AlGe$_2$TaO$_6$ (#123); PBEsol; V/N: 11.4 A^3/atom
Cr$_4$MgTe$_8$ (#166); PBE; V/N: 27.2 A^3/atom
indium monotelluride (#12); PBE+D3(BJ); V/N: 30.5 A^3/atom [lab value: InTe (Fm-3m): volume 29.22 Å³/atom (diffraction)]
barium disilicide (#191), at 2 GPa; PBE; V/N: 24.4 A^3/atom [lab value: BaSi2 (P6/mmm) at ambient pressure: volume 26.87 Å³/atom (diffraction)]
SrBaZr2O6 (P4/mmm), +0.75% uniaxial strain along [100]; PET-OMAD-S+D3(BJ) (machine-learned potential); V/N: 14.2 A^3/atom
ordered Cd$_{0.25}$Zn$_{0.75}$S (#8), at 12 GPa; MACE-MPA-0+D3(BJ) (machine-learned potential); V/N: 18.4 A^3/atom
Zn3S2Se (P3m1), +4.5% biaxial strain in the (0001) plane; Stillinger-Weber (force field); V/N: 21.8 A^3/atom
Al$_{18}$Ni$_3$Co$_5$ (#8); PBE; V/N: 13.9 A^3/atom
epsilon-iron monosilicide, [001] axis strained uniaxially by +2.4%; revPBE; V/N: 11.3 A^3/atom
TaMg$_7$ (#225), [001] axis strained uniaxially by +2%; PBE; V/N: 21.2 A^3/atom
Al$_2$FeRu (#123), at 4 GPa; SevenNet-0 (machine-learned potential); V/N: 12.6 A^3/atom
Al$_2$NP (#160), (0001) plane strained biaxially by -1.5%; CHGNet 0.3.0 (machine-learned potential) (remark: doubtful: it relaxed to a cell whose proportions differ from the given one's by over 8%); V/N: 14.8 A^3/atom
MnFeGa (P63/mmc); MACE-MPA-0 (machine-learned potential); V/N: 12.8 A^3/atom
8H-zinc sulphide; PET-OMAD-S (machine-learned potential); V/N: 19.2 A^3/atom [lab value: volume 19.71 Å³/atom (8-layer polytype, diffraction)]
Zn$_2$Hg$_2$SeTe$_3$ (#6), (001) plane strained biaxially by -2%; Stillinger-Weber (force field); V/N: 28.8 A^3/atom
silicon dioxide (#140); PBE+D3(BJ); V/N: 12.8 A^3/atom [lab value: SiO2 (P3221): volume 12.55 Å³/atom (diffraction)]
Sc$_2$GaInN$_4$ (#156), P3m1 ordering, 10% unlike pairs; PBEsol; V/N: 13.7 A^3/atom
NbTaAsP (#25), (001) plane strained biaxially by -1.5%; PBE; V/N: 16.5 A^3/atom
GaBCO (#156), at 10 GPa; PBEsol; V/N: 8.5 A^3/atom
Nb$_4$C$_3$ (#160); PBE; V/N: 12.7 A^3/atom
Ni$_9$PtFe$_2$ (#65), [100] axis strained uniaxially by +1.6%; PET-OMat-S (machine-learned potential); V/N: 11.5 A^3/atom
W$_3$GeSi$_5$ (#42), [001] axis strained uniaxially by -1%; r2SCAN; V/N: 13.6 A^3/atom
AlFe$_3$O$_6$ (#146), [0001] axis strained uniaxially by -0.8%; PBE; V/N: 9.8 A^3/atom
BaTiO3 (Amm2); PBE; V/N: 13.5 A^3/atom [lab value: volume 12.87 Å³/atom (diffraction)]